Simulation summary

| Crystal | Space group | Functional | Result | observed |
|---|---|---|---|---|
| Li3Ni2SbO6 | C2/m, #12 | r²SCAN+U | calculated band gap E_g 3.7 eV | - |
| crednerite (CuMnO2) | - | r²SCAN | average volume per atom 11 Å3/atom | volume = 11.38 Å³/atom (diffraction) |
| Fe3Ir13 | Amm2, #38 | r²SCAN | elongation of the Wulff polyhedron 1.003; flatness of the equilibrium crystal shape 1; Wulff-shape surface energy Σγ_hkl A_hkl/ΣA_hkl 2.46 J m⁻²; energy of formation of a 5 nm nanocrystal 0.220 eV/atom | - |
| BaAu2SiSe4 | I222, #23 | HSE06 | calculated smallest direct gap 1.55 eV; calculated SOC-corrected band gap 1.32 eV | - |